We ran HSE06 on BaCuSeF (P4/nmm) and found that its mean atomic volume is 20.7 A^3/atom.
We ran r2SCAN+D3 on vacancy-ordered double perovskite cesium tin(IV) iodide (remark: the highest polar mode's) and found that its zone-centre transverse optical phonon frequency is 161 1/cm.
We ran LC-ωPBE on Ba₂SmInTe₅ (Cmc2₁) (geometry optimized at the r²SCAN+rVV10 level) (remark: 4f levels left out) and found that its computed bandgap energy is 5.59 eV.
We ran BLYP on rhombohedral bismuth ferrite (R3c) (remark: in the listed cell's axes, as a mean over any domains of the calculated Cc structure; from a calculation that gave no moduli) and found that its elastic modulus C44 is 18.3 GPa and its elastic modulus C66 is 37.0 GPa. Experimentally, it has a C44 of 40 GPa (by acoustic pump-probe spectroscopy, on a single crystal).
When GdAs (Fm-3m) is calculated with rev-vdW-DF2, the ΔEf is -1.58 eV per atom. In the lab, it shows a formation enthalpy of -74.4 kcal/mol (NaCl structure).
When Ag₂PdO₂ (Immm) is calculated with rVV10, the ΔEf is -0.32 eV per atom.
We ran revPBE on B20 PtAl (P213) and found that its lattice constant a is 4.937 Å. Measurements on PtAl (P213) find a = 4.863 Å (FeSi type, powder XRD with LaB6 standard).
We ran r2SCAN+D4 on TlAsSe₂ (P2₁/c) and found that its mean atomic volume is 28.5 A^3/atom. In experiments on it, the volume is 27.29 Å³/atom (293 K, diffraction).
We ran r2SCAN0 on zinc-blende gallium antimonide and found that its computed direct gap Eg^dir is 1.68 eV. Experiment gives it a band gap of 0.72 eV (cubic, 300 K).
When L12 TiRh₃ is calculated with LAK, the mean atomic volume is 14.6 A^3/atom. As measured, it has a volume of 13.96 Å³/atom (diffraction).
We ran BLYP on rubidium hexafluorozirconate (P3̄m1) and found that its ΔEf is -3.52 eV per atom.
We ran PBEsol, Reuss's bound at 300 K, on the crystal relaxed again in that on CeNiC₂ (Amm2) and found that its bulk modulus B0 is 152 GPa.
When AgBiP2Se6 (R-3) is calculated with r2SCANh, the mean atomic volume is 27.2 A^3/atom. Experimentally, it has a volume of 25.30 Å³/atom (293 K, diffraction).
When minium (red lead) is calculated with r2SCAN, the cohesive energy per atom is 3.97 eV per atom. When Pb3O4 (P42/mbc) is measured, the cohesive energy is 3.3927 eV per atom (tetragonal, 0 K).
When Bi2Ga4O9 (Pbam) is calculated with r2SCAN, the effective isotropic shear modulus μ is 57.2 GPa, the Poisson's ratio of a randomly oriented polycrystal is 0.264, the elastic modulus C11 is 138 GPa, the elastic modulus C12 is 74.4 GPa, the elastic modulus C13 is 59.5 GPa and the elastic modulus C33 is 223 GPa.
We ran r2SCANh on cubic iron germanide and found that its mean atomic volume is 13.6 A^3/atom. When FeGe (P213) is measured, the volume is 12.89 Å³/atom (diffraction).